SevenNet-l3i5 (machine-learned potential) gives rhombohedral CsTmS2 [R-3m] ((0001) biaxial strain, ε = -1%) a volume per atom of 28.2 Å³/atom.
HSE06+D3(BJ) predicts that monoclinic C3H3BrN2S3 [P21/m] has a volume per atom of 16.2 Å³/atom.
DFT-PBEsol gives tetragonal Hf8W [I4/mmm] a volume per atom of 20.7 Å³/atom.
DFT (r2SCAN) gives hexagonal RbKNaSb [P63mc] a volume per atom of 39.6 Å³/atom.
r²SCAN+D3(BJ) gives monoclinic ZrTaNbWS8 [Cm] a volume per atom of 19.8 Å³/atom.
In experiments on EuZn (Pm-3m), the volume is 27.61 Å³/atom (diffraction). DFT (r2SCAN) predicts that orthorhombic EuZn [Pnma] (remark: doubtful: it relaxed to a cell whose proportions differ from the given one's by over 8%) has a volume per atom of 27.7 Å³/atom.
r²SCAN+D3(BJ) gives triclinic C8H26Al2N4 [P-1] ((001) biaxial strain, ε = -1%) a volume per atom of 8.0 Å³/atom.
PET-OMat-S (machine-learned potential) gives monoclinic TiW2NiSi4 [Pm] (remark: doubtful: it relaxed to a cell whose proportions differ from the given one's by over 8%) a volume per atom of 13.9 Å³/atom.
DFT-PBEsol predicts that triclinic CdAuF5 [P-1] (remark: doubtful) has a volume per atom of 16.5 Å³/atom.
As measured, Sb2O3 (Pccn) has a volume of 16.50 Å³/atom (diffraction). rev-vdW-DF2 gives valentinite (antimony(III) oxide) a volume per atom of 16.5 Å³/atom.
DFT (r2SCAN) gives orthorhombic HfSnO4 [Pmn21] (uniaxial strain ε = +3% along [001]) a volume per atom of 12.4 Å³/atom.
hybrid DFT (HSE06) predicts that TlSe-type In0.5Ga0.5Se ((001) biaxial strain, ε = +1.2%) has a volume per atom of 26.8 Å³/atom.
rev-vdW-DF2 predicts that monoclinic RbVOBr4 [C2] (remark: doubtful: two programs disagree under rev-vdW-DF2) has a volume per atom of 27.4 Å³/atom.
WC gives tetragonal AuGaCl4 [I-4] a volume per atom of 26.8 Å³/atom.
hybrid DFT (HSE06) gives CaInNO [Pca21] a volume per atom of 16.7 Å³/atom.
DFT (r2SCAN) predicts that HgAsP [I212121] (remark: doubtful) has a volume per atom of 24.3 Å³/atom.
HSE06+D3 predicts that He [Fm-3m] (at 4 GPa) (remark: doubtful: two programs disagree under rVV10) has a volume per atom of 8.4 Å³/atom.
As measured, MgGeO3 (R-3) has a volume of 9.67 Å³/atom (diffraction). hybrid DFT (HSE06) gives ilmenite-type magnesium metagermanate [R-3] (R-3-type order, 25% pairs of dissimilar atoms) a volume per atom of 9.7 Å³/atom.
DFT-PBEsol gives tetragonal Fe4Ni5 [I4/m] a volume per atom of 10.8 Å³/atom.
DFT (r2SCAN) predicts that BaCa2GaO4F [I4/mcm] (-1% biaxial strain in the (001) plane) has a volume per atom of 13.5 Å³/atom.
HISS predicts that tetragonal Mn3Ag2 [I4/mmm] has a volume per atom of 18.6 Å³/atom.
DFT (LDA) predicts that rhombohedral Li2TeI6 [R-3] has a volume per atom of 31.9 Å³/atom.
PET-OMat-S (machine-learned potential) predicts that rhombohedral Co5Cu3 [R-3m] ((0001) biaxial strain, ε = +0.75%) has a volume per atom of 11.3 Å³/atom.
DFT (r2SCAN) predicts that monoclinic ordered Zn0.2Mg0.8Se0.4Te0.6 [C2/m] has a volume per atom of 24.1 Å³/atom.